[r²SCAN] Li1 Na1 S2 Zn1 (space group P3m1, No. 156): mean atomic volume = 18.1 Å³ per atom
[rev-vdW-DF2] delta-GaSe (space group P63mc, No. 186), +1.2% uniaxial strain along [1-100]: mean atomic volume = 25.1 Å³ per atom; vs lab value: unstrained GaSe (P63mc): volume 24.41 Å³/atom (diffraction)
[PET-OMat-S (machine-learned potential)] BaMoS4 (space group I41/a): mean atomic volume = 29.1 Å³ per atom
[GGA-PBEsol] As2 Ni1 Pd1 Y2 (space group Pmc21, No. 26): mean atomic volume = 18.5 Å³ per atom
[HSE] Ir8 W1 (space group I4/mmm, No. 139): mean atomic volume = 14.2 Å³ per atom
[PET-MAD-S 1.6 (machine-learned potential)] Cd2 Mg4 S1 Te5 (space group P3m1, No. 156): mean atomic volume = 25.5 Å³ per atom
[PET-OMat-S (machine-learned potential)] Ga2 La1 Ni1 Pt4 (space group R-3m, No. 166): mean atomic volume = 17.6 Å³ per atom
[r2SCAN+D3(BJ)] C6 N6 O3 (space group P21/c, No. 14), at 4 GPa: mean atomic volume = 10.8 Å³ per atom; vs lab value: C6 N6 O3 (P21/c) at ambient pressure: volume 13.90 Å³/atom (293 K, diffraction)
[r²SCAN] C1 Mo1 (space group F-43m, No. 216): mean atomic volume = 12.8 Å³ per atom
[SevenNet-l3i5 (machine-learned potential)] Ba1 Ga4 O7 (space group Pmn21, No. 31), -1% biaxial strain in the (001) plane: mean atomic volume = 14.9 Å³ per atom
[PET-OMat-S (machine-learned potential)] Ni9 Sb2 Zn1 (space group I4/mmm, No. 139), I4/mmm order with 56% unlike pairs: mean atomic volume = 12.4 Å³ per atom
[r²SCAN] Co1 Cr1 Pt6 (space group P4mm, No. 99): mean atomic volume = 14.7 Å³ per atom
[SevenNet-l3i5 (machine-learned potential)] ordered Mn2Ga0.5Al0.5 (space group Cmmm, No. 65) (remark: doubtful: it relaxed to a cell whose proportions differ from the given one's by over 8%): mean atomic volume = 12.2 Å³ per atom
[EAM (force field)] Ag1 Cu4 (space group P42/m, No. 84): mean atomic volume = 13.2 Å³ per atom
[PET-OMat-S (machine-learned potential)] B1 N1 Ti2 (space group Cmcm, No. 63), +3% uniaxial strain along [010]: mean atomic volume = 10.3 Å³ per atom
[MACE-MPA-0 (machine-learned potential)] Hf1 Mg1 O6 Sc2 (space group R3, No. 146): mean atomic volume = 11.9 Å³ per atom
[r2SCAN+rVV10] Co3 Fe1 Ni6 Pd4 (space group Pm, No. 6): mean atomic volume = 12.0 Å³ per atom
[HSE06+D3] Hf4Se5S3 (space group Pm), Pm order with 50% unlike pairs: mean atomic volume = 24.9 Å³ per atom
[SevenNet-l3i5 (machine-learned potential)] Ni3 P2 (space group P-4m2, No. 115), +1% uniaxial strain along [100]: mean atomic volume = 12.3 Å³ per atom
[TPSS] O4 Pb2 Zr1 (space group I4/mmm, No. 139), at 12 GPa: mean atomic volume = 14.6 Å³ per atom
[GGA-PBEsol] Co1 Hf1 In1 Ti1 (space group P4mm, No. 99), -2% uniaxial strain along [110]: mean atomic volume = 16.7 Å³ per atom
[HSE06+D3] Br4 Cl2 Lu1 Y1 (space group C2, No. 5), +1.5% biaxial strain in the (001) plane: mean atomic volume = 35.8 Å³ per atom
[PET-OMat-S (machine-learned potential)] Mn2B2Ge (space group Cmmm): mean atomic volume = 9.5 Å³ per atom
[SevenNet-l3i5 (machine-learned potential)] Ta3CrAl2C2 (space group P3m1), +2% biaxial strain in the (0001) plane: mean atomic volume = 14.1 Å³ per atom